DFT results

potassium (K) (Fm-3m) was studied in SevenNet-0 (machine-learned potential), where its volume equals 75 Å³/atom. Experimentally, K (Im-3m) has a volume of 71.77 Å³/atom (66 K, diffraction).

AgAlCu2 (P-3m1) was studied in DFT (PBEsol), where its volume equals 14 Å³/atom.

C4Hf3Zr (Pmmm) was studied in DFT (PBEsol), where its volume equals 12 Å³/atom.

Within DFT (PBEsol), V3N (P6322) is found to have a computed E_gap of 0.0 eV. Experiment gives V3N (phase not stated) a band gap of 0 eV (metallic, no gap).

cubic ReO3 (Pm-3m) was studied in DFT (PBEsol) (remark: doubtful), where its DOS near E_F (about ±0.2 eV) equals 0.215 states/eV per atom.

CaGaN (P4/nmm) was studied in r2SCAN meta-GGA, where its ρλ along the c-axis equals 105.8 10⁻¹⁶ Ω m².

Within SCAN, Pt2Ti (Cmmm) (fixed TiAl2 cell) is found to have a net magnetization of 0.2 μB per atom.

Within HSE06@PBE, NaNO2 (Imm2) (+0.5% biaxial strain in the (010) plane) is found to have a computed direct gap E_g,dir of 4.539 eV. Experimentally, unstrained NaNO2 (Imm2) has an optical gap of 3.14 eV (single crystal, 298 K, approximate, optical absorption edge).

AlAs2Ga2P (I-4m2) was studied in rSCAN, where its reciprocal of the direction-averaged inverse hole effective mass equals 0.202 m_0.

Within r2SCAN meta-GGA, lonsdaleite silicon ((0001) in-plane biaxial strain of +1%) is found to have a strain energy of 2.985 meV per atom and a direction-averaged in-plane stress σ_ip (positive for tension) of 2.342 GPa.

Within r2SCAN meta-GGA, fluorite-type LaH2 (Fm-3m) is found to have an electron-phonon interaction constant lambda of 0.260 and an electron mean free path at 300 K of 8.116 nm.

CuGeLi2 (F-43m) was studied in PET-OMat-S (machine-learned potential), where its formation enthalpy equals -0.3 eV atom⁻¹.

Within PBE+D3, AsB2Sb (R3m) (uniaxial strain ε = -1.5% along [0001]) is found to have an electron band mass of 0.31 m_0.

B2 RuZr (Pm-3m) was studied in RPBE, where its volume equals 18 Å³/atom. In experiments on RuZr (Pm-3m), the volume is 17.16 Å³/atom (diffraction).

Within DFT-LDA, CN2NbTa2 (P3m1) is found to have a DOS near E_F (about ±0.2 eV) of 0.397 states/eV per atom.

B4 magnesium selenide (pressurized to 3 GPa) was studied in PET-OMat-S (machine-learned potential), where its volume equals 25 Å³/atom.

Within r2SCAN meta-GGA, LuPO3 (R-3c) (on the lattice of LuBO3) is found to have a computed E_gap of 0.0 eV.

titanium trialuminide (TiAl3) (P4/mmm) was studied in DFT-LDA (remark: doubtful), where its mean Fermi velocity ⟨v_F⟩ equals 3.757 10⁵ m/s.

gallium arsenide (GaAs) was studied in DFT (PBEsol), where its volume equals 23 Å³/atom. Experiment gives it a volume of 22.59 Å³/atom (diffraction).

Within PET-OMAD-S (machine-learned potential), hcp Mg (P63/mmc) is found to have a bulk modulus of 35 GPa. In the lab, it shows a bulk modulus of 35.6 GPa (polycrystal).

B2 AuMg was studied in DFT (PBE), where its volume equals 18 Å³/atom. Experimentally, it has a volume of 17.48 Å³/atom (diffraction).

Within DFT (PBEsol), 2H-silicon carbide (P63mc) ((10-10) in-plane biaxial strain of -2.25%) is found to have a computed direct gap E_g,dir of 3.731 eV. When unstrained SiC (3C, F-43m) is measured, the smallest direct gap is 6.0 eV (298 K).

Within DFT (PBEsol), CuRhTi2 (P4mm) is found to have a bulk resistivity × MFP, basal plane of 11.26 10⁻¹⁶ Ω m², a ρλ along the c-axis of 12.79 10⁻¹⁶ Ω m², a ν_H of 0.329, an aggregate compressional wave velocity V_P of 5.720 km s⁻¹, a transverse sound velocity v_t of the polycrystalline aggregate of 2.887 km s⁻¹ and a Debye temperature from elastic wave velocities of 398.2 K.

Within DFT (PBEsol), WMoCSi (Pmm2) is found to have a lowest optical-branch frequency at the BZ center (negative for an imaginary mode) of 116.4 cm-1.

hcp lithium was studied in DFT (PBEsol), where its ρλ along the c-axis equals 9.322 10⁻¹⁶ Ω m².

2H-GeSi ((0001) in-plane biaxial strain of -0.8%) was studied in LDA+SOC (remark: doubtful: the gap is so narrow that the bands may be inverted), where its electron band mass equals 0.25 m_0.

SrAlSiH (P3m1) (-2.25% biaxial strain in the (0001) plane) was studied in PBEsol on HSE06 bands with spin–orbit coupling, where its 300 K electron mobility averaged over x, y and z equals 142.6 cm²/Vs, its electron mobility μ_n (avg. in strained plane, T = 300 K) equals 194.7 cm²/Vs, its μ_p at 300 K (isotropic average) equals 181.3 cm²/Vs, its in-plane averaged hole mobility μ_h (strained plane, T = 300 K) equals 198.6 cm²/Vs and its component of the hole mobility tensor normal to the strained plane at 300 K equals 146.9 cm²/Vs.

Within DFT (PBEsol), LaRu2Si2 (I4/mmm) is found to have a unit cell dimension a of 4.198 angstrom, a unit-cell parameter c of 9.846 angstrom, a D_calc of 7.601 g/cm3 and a ⟨d_NN⟩ of 2.545 angstrom. In the lab, LaRu2Si2 (I4/mmm) shows a = 4.22, c = 9.951 Å (diffraction).

Al2As2GaSb (I-4m2) was studied in HSE06@PBE, where its computed direct gap E_g,dir equals 1.678 eV.

CaP2Zn2 (P-3m1) (uniaxial strain ε = -2% along [0001]) was studied in HSE06@PBE, where its computed E_gap equals 1.4 eV.

Within PET-OMAD-S (machine-learned potential), AlLi2Rh (F-43m) is found to have a Hill shear modulus of 38.61 GPa, an isotropic Young's modulus in the Voigt–Reuss–Hill (VRH) scheme of 100.5 GPa, a C11 of 112.8 GPa, a C12 of 70.58 GPa, a C44 of 57.83 GPa and a ν_H of 0.302.

Within DFT (PBE), AlB2-type TiB2 (P6/mmm) (at 3 GPa) is found to have a DOS near E_F (about ±0.2 eV) of 0.134 states/eV per atom, a Drude ħω_p (rms average over x, y and z) of 3.567 eV, an intraband plasma frequency ω_p (E ∥ ab) of 3.668 eV, a c-axis unscreened plasma energy of 3.357 eV, a product of resistivity and electron mean free path, averaged over directions of 23.02 10⁻¹⁶ Ω m² and a bulk resistivity × MFP, basal plane of 20.97 10⁻¹⁶ Ω m².